According to Boltzmann equation in PET-MAD, on a structure that the potential relaxed and DFT didn't, Be2 Mg1 O8 V2 (P-3) (temperature: 300) has a relative weight of the Wigner coherence term in κ_lat at 300 K (BTE with an ML interatomic potential) of 2.21 %, a relative weight of the four-phonon channel in the scattering of phonons that carry heat, from MLIP-based Boltzmann transport at 300 K of 4.1 %, a phonon MFP at 50% of cumulative κL at 300 K from the Boltzmann transport equation with an MLIP of 49.9 nm, a BTE-calculated a-axis lattice thermal conductivity κL at T = 300 K using a machine learning potential (MLP) of 14.73 W/mK, a b-axis lattice thermal conductivity at 300 K (machine-learned interatomic potential, phonon BTE) of 14.73 W/mK and a κph ∥ c (300 K, BTE, ML potential) of 10.26 W/mK.
At the Meep, on r2SCAN with the gap of HSE06 level, ullmannite-type IrSbSe (P213) shows a WGP extinction ratio at 365 nm of 53.3 dB and a transmission of the wire grid at 365 nm of 55 %.
At the DFT (r2SCAN) level, Li3Ti3Ta2Co5Ge5 (R3m) shows an incompressibility of 169 GPa.
At the hybrid DFT (HSE06) level, Cd1 Mg11 O12 (P-3m1) shows a formation energy per atom of -2.63 eV atom⁻¹.
According to DFT (r2SCAN), B2 Cs1 O6 Ta1 (Pmn21) has an incompressibility of 91 GPa.
According to r2SCAN+rVV10, Ge4 Sb1 Te4 (P3m1) has a total magnetic moment per atom of 0.00 Bohr magnetons per atom.
At the DFT (r2SCAN) level, B2 Be2 Sc1 Y1 (P-3m1) shows a formation energy per atom of -0.32 eV atom⁻¹.
According to Boltzmann equation in PET-MAD, on a structure that the potential relaxed and DFT didn't, Be4 Hg1 Se3 Te1 (P3m1) (temperature: 300) has a relative weight of the four-phonon channel in the scattering of phonons that carry heat, from MLIP-based Boltzmann transport at 300 K of 8.8 %, a phonon MFP at 50% of cumulative κL at 300 K from the Boltzmann transport equation with an MLIP of 42.5 nm, a BTE-calculated a-axis lattice thermal conductivity κL at T = 300 K using a machine learning potential (MLP) of 18.96 W/mK, a b-axis lattice thermal conductivity at 300 K (machine-learned interatomic potential, phonon BTE) of 18.96 W/mK and a κph ∥ c (300 K, BTE, ML potential) of 3.24 W/mK.
At the r2SCAN+rVV10 level, Na3 Sb1 Te3 (P213) shows a total magnetic moment per atom of 0.00 Bohr magnetons per atom.
According to linear response in r2SCAN, C40 NbGe2 (spin-orbit: if heavy) has an electron-phonon coupling strength of 0.75. In experiments on NbGe2 (P6222), the electron–phonon coupling constant is 0.51 (single crystal, by McMillan's formula, inverted McMillan equation).
At the PBEsol, with HSE06's band energies level, wurtzite BeTe (P63mc) (carriers: holes) shows a hole mobility along the highest-mobility axis (full matrix elements) of 1000 cm² V⁻¹ s⁻¹, a hole mobility perpendicular to the c axis in a tetragonal, trigonal or hexagonal crystal of 1000 cm² V⁻¹ s⁻¹, a c-axis hole mobility (tetragonal, trigonal or hexagonal crystal) of 390 cm² V⁻¹ s⁻¹, a hole weighted mobility μw (mobility × DOS mass^(3/2)) of 180 cm² V⁻¹ s⁻¹, a hole transport lifetime τtr of 180 fs and a magnitude of the thermoelectric power α for hole doping of 10¹⁸ cm⁻³ within that model of 320 uV/K.
According to HSE06+D3, F6 Ge1 O18 S8 Te2 (P-1) has a mean atomic volume of 16.2 Å³ per atom.
At the DFT-PBEsol level, Cu5 Li2 S5 (C2) (wavelength: 633, thickness: 10) shows a difference in %R between polarizations (λ = 633 nm) of 6 points, a spectrally averaged (400–700 nm) volume-normalised absorption of a small nanosphere in water of 8.9 μm² per μm³, a spectrally averaged (700–1350 nm) volume-normalised absorption of a small nanosphere in water of 40.6 μm² per μm³ and an avg. imaginary dielectric constant from band-to-band transitions (800–2500 nm) of 5.2.
At the Boltzmann equation in r2SCAN level, Al1 As1 O4 (Cmmm) (temperature: 300) shows a κl,avg (300 K, phonon BTE, r2SCAN) of 48.94 W/mK, a r2SCAN phonon thermal conductivity κph in the direction of poorest heat conduction at 300 K of 25.7 W/mK, a ratio of largest to smallest principal lattice thermal conductivity at 300 K from the phonon Boltzmann equation at the r²SCAN level of 2.68, an average phonon linewidth-to-frequency ratio at 300 K from the Boltzmann transport equation with r2SCAN of 0.78 % and a relative coherence contribution to the lattice thermal conductivity at 300 K (BTE, r2SCAN) of 0.70 %.
At the DFT (r2SCAN) level, B1 Mo1 Ti2 (Cmcm) shows an incompressibility of 174 GPa.
According to DFT (r2SCAN), Ag3 Al5 Ga1 (P3m1) has a crystallographic density Dx of 5.92 g/cm³, a ΔE vs. competing phases of 31 meV atom⁻¹, a cohesive energy of 3.27 eV atom⁻¹ and a DOS at EF of 0.33 per eV per atom.
According to a fit to the RPA's screening (on r2SCAN's bands), Be7 N6 Si1 (R-3m) has an inverse screening length μ of 1.47 Å⁻¹.
At the hybrid DFT (HSE06) level, Ba1 Nb2 O6 (Pbam) shows a calculated lowest direct bandgap of 4.72 eV, a calculated fundamental gap including spin–orbit effects of 4.13 eV, a crystallographic density Dx of 5.60 g/cm³ and a ΔE vs. competing phases of -52 meV atom⁻¹. When Ba1 Nb2 O6 (C2221) is measured, the band gap is 3.84 eV (powder, diffuse reflectance) and the band gap is 3.77 eV (powder, diffuse reflectance). When Ba1 Nb2 O6 (orthorhombic) is measured, the density is 5.44 g/cm³ (298 K).
At the hybrid DFT (HSE06) level, Mo1 S4 W1 (Pmmn) shows a calculated E_gap of 1.50 eV. When Mo1 S4 W1 (alloy, P63/mmc) is measured, the band gap is 1.4 eV (photoluminescence at ambient conditions).
At the DFT (r2SCAN) level, Ce1 Hf3 O16 Zr4 (I-4m2) shows a formation energy per atom of -3.71 eV atom⁻¹.
According to DFT (r2SCAN), F4 K1 Y1 (P4/mmm) has an incompressibility of 71 GPa.
According to DFT (r2SCAN), the (100) surface of KAuS (Ccc2) has a surface energy of 0.24 J m⁻².
At the DFT (r2SCAN) level, the Mg1 Ru1 Sb1 Sc1(210) surface (F-43m) shows a surface energy of 0.85 J m⁻².
At the r2SCAN+rVV10 level, Cr1 S3 Si1 (R-3) shows a formation energy per atom of -0.85 eV atom⁻¹.
According to DFT (r2SCAN), the Cu4 Ge11 Te13(101) surface (Cm) has a surface energy of 0.24 J m⁻².
According to r2SCAN+rVV10, Mg1 P2 (P41212) has a formation energy per atom of -0.46 eV atom⁻¹.
At the an independent-particle absorption spectrum (r2SCAN+rVV10, shifted to HSE06's gap) level, Al2 Te3 (Imm2) shows a calculated offset of the absorption edge above Eg of 0.46 eV, a Δn(589 nm) of 0.030 and an index of refraction at 589 nm of 2.96.
According to DFT (r2SCAN), InGaAl5Sb6As (P1) has a crystallographic density Dx of 4.60 g/cm³, a ΔE vs. competing phases of 17 meV atom⁻¹ and a cohesive energy of 3.25 eV atom⁻¹.
At the DFT (r2SCAN) level, Ag1 Ba1 Cr1 O6 Te1 (R3) shows a crystallographic density Dx of 7.05 g/cm³ and a cohesive energy of 4.45 eV atom⁻¹.
According to DFT (r2SCAN), BaPbSi2O6 (Cmcm) has a formation energy per atom of -2.82 eV atom⁻¹.
According to hybrid DFT (HSE06), Mo1 Na1 O2 (P-1) has a formation energy per atom of -1.77 eV atom⁻¹.
According to spin-polarised G0W0@r2SCAN (with r2SCAN+U's spin-orbit coupling added), Ba1 Cu1 O2 (Cmcm) (start: r²SCAN) has a r2SCAN+G0W0 band gap with SOC of 1.90 eV, a CBM spin splitting (G0W0+SOC, r²SCAN starting point) of 0.00 eV and an E(lowest empty d) − E_CBM (G₀W₀/r²SCAN + SOC) of 0.00 eV.